Computed values

| Formula | Symmetry | System | measured | Method | Result |
|---|---|---|---|---|---|
| La₅Sb₃ | P6₃/mcm | - | formation enthalpy -853.7 kJ/mol, or -1.106 eV/atom (300 K, direct-reaction isoperibol calorimetry) | SevenNet-0 (machine-learned potential) | formation energy -1.0 eV per atom |
| Co₂LiZr₂ | Immm | - | - | r²SCAN | average volume per atom 16 Å³ per atom |
| BiSe₃Sn | R-3 | +1.6% biaxial strain in the (0001) plane, other dimensions held | - | vdW-DF2 | E_strain 3.771 meV per atom; average in-plane normal stress (+ tensile, − compressive) 1.118 GPa |
| AuPd₂V | P4/mmm | - | - | SevenNet-0 (machine-learned potential) | K_0 177 GPa |
| AsGaInP | Ima2 | - | - | optB88-vdW | average volume per atom 26 Å³ per atom |
| Ba2TlPCl2 | P-6m2 | -0.75% uniaxial strain along [1-100] | - | MACE-MPA-0 (machine-learned potential) | E_strain 0.170 meV per atom; σ_uniaxial (tensile > 0) -0.210 GPa |
| B₆N₃PSb₂ | P3m1 | - | - | GAM | formation energy 0.6 eV per atom |
| Mo₃Pt₂W₃ | P-4m2 | +2.4% biaxial strain in the (001) plane | - | PET-OMat-S (machine-learned potential) | average volume per atom 16 Å³ per atom |